DFT results

DFT (PBEsol) predicts that W3MoO12 (Pmm2) (+1.5% biaxial strain in the (100) plane) (remark: doubtful) has an electron band mass of 0.23 m_0.
LDA+U gives TiSiN2O (P21) (remark: doubtful) a direction-averaged hole mass m_h (harmonic mean) of 3.066 m_0.
GLLB-SC predicts that a sheet of GeSb2SeTe3 (+1.2% uniaxial strain in its plane, at right angles to a shortest lattice vector) has a theoretical minimum vertical band gap of 1.192 eV.
r2SCAN meta-GGA gives yttrium niobate (YNbO4) (P2_1, No. 4) (ε_biax = -2% in the (001) plane) a direction-averaged hole mass m_h (harmonic mean) of 1.721 m_0, an E_strain of 10.60 meV atom⁻¹ and an average of the two in-plane principal stresses (tension taken as positive) of -6.947 GPa.
DFT (PBEsol) predicts that Ti4GeSi7 (C2) (+3% uniaxial strain along [001]) has an average volume per atom of 14.3 Å^3/atom.
PET-OMat-S (machine-learned potential) gives orthorhombic MnNiGe (Pnma) (+3.6% uniaxial strain along [010], other dimensions held) an E_strain of 8.153 meV atom⁻¹ and a uniaxial stress σ (positive in tension) of 5.231 GPa.
DFT (PBE) predicts that ZrSiC2 (P6_3mc, No. 186) has a direction-averaged hole mass m_h (harmonic mean) of 0.232 m_0, a shear modulus (VRH average) of 47.41 GPa, a Young's modulus E in the Hill approximation of 129.2 GPa, a C11 of 265.0 GPa and a C12 of 85.71 GPa.
DFT (PBE) gives Zn2CdS3 (P3m1, No. 156) (under uniaxial strain of +1.5% in the [11-20] direction) an average volume per atom of 22.1 Å^3/atom.
DFT (PBEsol) predicts that Ga2MgGeN4 (I-4, No. 82) (ε_biax = -1.5% in the (110) plane) has a theoretical minimum vertical band gap of 1.979 eV.
RPBE gives a freestanding sheet of germanium monosulfide (GeS) a theoretical bandgap of 1.87 eV.
r2SCAN meta-GGA gives cristobalite-type BPO4 (I-4) a shear modulus (VRH average) of 65.79 GPa, a Young's modulus E in the Hill approximation of 147.1 GPa, a C11 of 159.0 GPa, a C12 of -38.91 GPa and a C13 of 50.69 GPa.
PET-OMAD-S (machine-learned potential) gives Ga6Se7 (P21/m) (remark: doubtful: it relaxed to a cell whose proportions differ from the given one's by over 8%) an average volume per atom of 22.0 Å^3/atom.
r2SCAN meta-GGA gives NaAg3H4 (Pmmm) an average volume per atom of 11.0 Å^3/atom.
MACE-MPA-0 (machine-learned potential) predicts that Sn2Co3Mn3 (P-4m2, No. 115) (ε_biax = -1.6% in the (001) plane) has an average volume per atom of 13.8 Å^3/atom.
PBE+D3(BJ) predicts that ordered In0.5Ga0.5P0.5As0.5 (R3m, No. 160) has a lowest ω_opt(Γ) (< 0 if imaginary) of 50.04 cm-1.
DFT-LDA predicts that AuInS2 (P3m1) (remark: doubtful: it includes the strain energy of another functional's geometry) has a ΔE_f of -0.27 eV per atom.
LDA+U gives alpha-iron(II) sulfate (under uniaxial strain of +1.2% in the [100] direction) a largest local magnetic moment (spin contribution) of 3.798 μ_B. In the lab, unstrained FeSO4 (orthorhombic, Cmcm) shows an ordered moment of 4.1 μB (for Fe, 4.2 K).
GW (G₀W₀@LDA) gives ZrPbS3 (P4mm, No. 99) a theoretical minimum vertical band gap of 2.679 eV.
DFT (PBEsol) predicts that TiSnSr2O6 (P4/mmm, No. 123) has an average volume per atom of 12.6 Å^3/atom.
PBE+D3(BJ) gives GeSi3C3Sn (P3m1, No. 156) an average volume per atom of 14.0 Å^3/atom.
r2SCAN meta-GGA gives ordered Sn0.5Ge0.5O2 (Cmmm, No. 65) an electron band mass of 0.22 m_0.
DFT (PBEsol) gives AuIn2Cl3 (P-3m1, No. 164) an average volume per atom of 26.2 Å^3/atom.
DFT (PBE) predicts that AlIn5P6 (P-4m2, No. 115) (under uniaxial strain of -1.2% in the [001] direction) has an electron band mass of 0.07 m_0.
r2SCAN meta-GGA predicts that Ba2Ta2O7 (Imma) (+0.75% biaxial strain in the (010) plane) has an average volume per atom of 15.0 Å^3/atom.
DFT (PBEsol) gives HfSi3C4 (P3m1, No. 156) a direction-averaged hole mass m_h (harmonic mean) of 0.377 m_0.
DFT-LDA gives BN (P-6m2) (remark: doubtful: it includes the strain energy of another functional's geometry) a total-energy difference E − E_R3m of 0.02 meV atom⁻¹.
DFT (PBE) gives chromium diantimonide (CrSb2) (Fdd2, No. 43) an average volume per atom of 23.0 Å^3/atom. Experiment gives CrSb2 (Pnnm) a volume of 22.59 Å³/atom (diffraction).
MACE-MPA-0 (machine-learned potential) predicts that PtCuAl2 (P4mm) has an average volume per atom of 14.5 Å^3/atom.
DFT (PBEsol) gives Zr2V3N5 (R-3m) (on the lattice of Zr2Nb3N5) (remark: doubtful) a theoretical bandgap of 0.00 eV.
PET-MAD-S 1.6 (machine-learned potential) gives klockmannite copper(II) selenide (P6_3/mmc, No. 194) (ε_biax = +1% in the (0001) plane) an average volume per atom of 20.2 Å^3/atom. In experiments on unstrained CuSe (P63/mmc), the volume is 19.31 Å³/atom (diffraction).
DFT-LDA predicts that LaAs3O8 (Cm, No. 8) has a theoretical bandgap of 1.89 eV.
MACE-MPA-0+D3(BJ) (machine-learned potential) gives ordered GaTe0.5Se0.5 (P3m1, No. 156) (ε_biax = +2.4% in the (0001) plane) an average volume per atom of 27.8 Å^3/atom.